At the r2SCAN meta-GGA level, tetragonal Hf2RuPdBi2 (I-42d) shows a volume of 22 Å³ per atom. According to r2SCAN meta-GGA, RhCu7 (Fm-3m) (-2% biaxial strain in the (001) plane) has a volume of 12 Å³ per atom. According to DFT (PBEsol), monoclinic Ta2InSe2S2 (Cm) has a volume of 22 Å³ per atom. According to PET-OMAD-S (machine-learned potential), hexagonal Ta4ZnGaC2 (P-6m2) has a volume of 14 Å³ per atom. When S (Fddd) is measured, the volume is 26.15 Å³/atom (293 K, diffraction). At the r2SCAN meta-GGA level, S (P3121) shows a volume of 27 Å³ per atom. At the SevenNet-0+D3(BJ) (machine-learned potential) level, monoclinic ordered Ga0.75Al0.25Sb (Cm) shows a volume of 29 Å³ per atom. According to MACE-MPA-0+D3(BJ) (machine-learned potential), CdI2-type YbI2 has a volume of 39 Å³ per atom. At the r2SCAN meta-GGA level, tetragonal CsKMnCl4Br2 (I-4m2) shows a volume of 29 Å³ per atom.